First-principles data

We ran r2SCAN on Hf3 Rh2 Ti1 (space group P4mm) and found that its d_NN(Ti–Rh) is 2.71 Å and its d_NN(Hf–Rh) is 2.80 Å.
When Ga1 Mn4 Ta1 (space group F-43m) is calculated with r2SCAN, the distance between nearest manganese atoms is 2.39 Å, the d_NN(Mn–Ga) is 2.83 Å and the d_NN(Ta–Mn) is 2.84 Å.
As measured, Mo3Sb7 (Im-3m) has a bulk modulus of 117 GPa (300 K, resonant ultrasound spectroscopy). When Mo3Sb7 (space group Im-3m) is calculated with r2SCAN, the compression modulus is 116 GPa.
When Ba3 Sr1 (space group Immm) is calculated with r2SCAN, the 5p-projected electron count per Ba site in the occupied bands is 6.0 and the occupied Ba 5p band centre relative to E_F is -14.76 eV.